Simulation summary

Calculations on trigonal BaSi₂ [P-3m1] with GGA-PBEsol yield a Debye temperature from elastic constants of 335.4 K. Experimentally, BaSi2 (Pnma) has a Debye temperature of 260 K.
Calculations on bcc Fe with GGA-PBEsol yield a Debye temperature from elastic constants of 520.8 K. Experimentally, it has a Debye temperature of 453 K (calorimetric, fit to whole heat capacity curve).
With MACE-MPA-0 (machine-learned potential), we obtain for AlIn₂N₂As [Imm2] a Debye temperature from elastic constants of 324.8 K.
Calculations on Ga7BP8 [Pm] with GFN1-xTB (tight binding) yield a Debye temperature from elastic constants of 403.6 K.
Calculations on WN [P6₃/mmc] with r²SCAN yield a Debye temperature from elastic constants of 421.3 K.
Calculations on PtSeTe [P3m1] with r²SCAN+rVV10 yield a Debye temperature from elastic constants of 218.4 K.
Calculations on GaAs [P63/mmc] with GFN1-xTB (tight binding) yield a Debye temperature from elastic constants of 206.8 K. Measurements on GaAs (zincblende, F-43m) find a Debye temperature of 346 K (from elastic constants).
With GGA-PBE, we obtain for MoZrSi₂ [R-3m] a Debye temperature from elastic constants of 352.9 K.
Calculations on Al₃P₂As [Imm2] with GFN1-xTB (tight binding) yield a Debye temperature from elastic constants of 423.6 K.
With GGA-PBE, we obtain for IrCu [P4/mmm] a Debye temperature from elastic constants of 300.1 K.
With MACE-MPA-0 (machine-learned potential), we obtain for Mn3NiN [P-4m2] (remark: doubtful) a Debye temperature from elastic constants of 541.1 K.
With r²SCAN, we obtain for orthorhombic PtSi [Pnma] a Debye temperature from elastic constants of 335.8 K.
Calculations on Mg₃P₂ [P-3m1] with GGA-PBEsol yield a Debye temperature from elastic constants of 446.4 K.
Calculations on AgLiCl₂ [P4/mmm] with GGA-PBE yield a Debye temperature from elastic constants of 208.7 K.
With GGA-PBE, we obtain for fcc Ni a Debye temperature from elastic constants of 485.3 K. When it is measured, the Debye temperature is 375 K (fcc).
Calculations on Ge₂SnN₄ [P2₁/m] with MACE-MPA-0 (machine-learned potential) yield a Debye temperature from elastic constants of 425.5 K.
With GGA-PBE, we obtain for MoFe [Pm-3m] a Debye temperature from elastic constants of 372.0 K.
Calculations on ordered RbCaCl₂.₅Br₀.₅ [Cmmm] with GGA-PBEsol yield a Debye temperature from elastic constants of 221.6 K.
With GGA-PBEsol, we obtain for Hf2N2Se [P-3m1] a Debye temperature from elastic constants of 392.1 K.
With MACE-MPA-0 (machine-learned potential), we obtain for ordered In₀.₅Ga₀.₅Sb [Cm] (P1-ordered) a Debye temperature from elastic constants of 205.8 K.
With LDA, we obtain for Ge₇C [Pmn2₁] a Debye temperature from elastic constants of 397.2 K.
With GGA-PBE, we obtain for VAlO₄ [Cmmm] a Debye temperature from elastic constants of 823.2 K.
Calculations on CaLi₄Se₂I₂ [P4/mmm] with PBE+D3 yield a Debye temperature from elastic constants of 210.1 K.
With WC, we obtain for Si [Ia-3] (remark: doubtful) a Debye temperature from elastic constants of 614.9 K. Experimentally, Si (Ia-3) has a Debye temperature of 517 K (polycrystal, calorimetric, low-temperature heat capacity).